- IrMoO₅ [Amm2], +0.8% biaxial strain parallel to (001): DFT (PBEsol) density of states within about 0.2 eV of the Fermi level 0.279 states/eV per atom, mean in-plane stress, positive in tension 4.412 GPa
- hexagonal close-packed Cd: DFT (PBE) density of states within about 0.2 eV of the Fermi level 0.337 states/eV per atom, Drude plasma energy (mean over directions) 8.153 eV, Drude plasma energy (in the basal plane) 7.998 eV, Drude plasma energy (along c) 8.455 eV, resistivity times mean free path, ρλ (mean over directions) 10.31 10⁻¹⁶ Ω m², resistivity times mean free path, ρλ (in the basal plane) 10.33 10⁻¹⁶ Ω m²
- fcc Ta: AM05 density of states at the Fermi level 1.173 states/eV per atom, mean Fermi velocity 5.879 10⁵ m/s
- Ga5AlP3As3 [Pmm2], +2% uniaxial strain along [001], other dimensions held: HSE06@PBE theoretical smallest direct gap 1.946 eV
- InI, 2D sheet, uniaxially strained in-plane by +1%, normal to a shortest lattice vector, remaining dimensions unchanged: DFT (LDA) electron effective mass 0.20 m_e
- In₂SbAs [P1]: PBE+D4 energy relative to the Cm order 1.328 meV/atom
- GaInN₂ [P4̄m2]: DFT (PBE) volume 14.0 Å³/atom
- rock-salt HfN, +1.2% biaxial strain parallel to (111): DFT (PBE) volume 11.7 Å³/atom [measured: unstrained HfN (Fm-3m): volume = 11.53 Å³/atom (diffraction)]